Calculated properties

formula	space group	system	theory	remark	calculated E_gap [eV]	measured
iseite (Mn2Mo3O8)	-	-	r²SCANh	-	2.14	-
hypodiboric acid (H4B2O4)	P2_1/c	-	HSEsol	-	6.19	-
caesium bismuth telluride (CsBi4Te6)	C2/m	-	AM05	-	0.39	band gap 0.1 eV (powder, 295 K, infrared diffuse reflectance)
LiAlSi2O6	C2/c	-	revPBE	-	5.33	-
β-K2SO4-type dibarium silicate	-	single point on the r2SCAN geometry	G0W0@HSE06	-	7.87	-
fluorite uranium(IV) oxide	-	-	revTPSS	-	0.00	band gap 2.0 eV (fluorite)
marshite (cuprous iodide)	-	-	r²SCANh	-	2.45	band gap 2.95 eV
zirconium triselenide (ZrSe3)	P2_1/m	based on the r²SCAN-rVV10 crystal structure	CAM-B3LYP	-	3.66	optical gap 1.2 eV (ZrSe3 type, optical absorption)
calcite-type iron(III) borate	R-3c	-	B3LYP	-	3.52	-
α-lithium iodate	-	-	HSE06+D3	-	5.10	band gap 4.37 eV (298 K)
green phase Er-211	-	-	r²SCANh	4f levels left out	3.01	-
zircon gadolinium orthovanadate	-	-	HSE06	-	4.62	-
lanthanum copper oxyselenide (LaCuOSe)	P4/nmm	-	optB86b-vdW	-	1.54	band gap 2.8 eV (ZrCuSiAs type)
zirconium(III) iodide (ZrI3)	Pmmn	-	HSE06+D3	-	0.71	-
rock-salt tin monotelluride	Fm-3m	-	OFR2	-	0.00	band gap 0.18 eV (rock salt)
GGG garnet	-	-	LDA	-	3.42	band gap 5.7 eV (garnet, 298 K)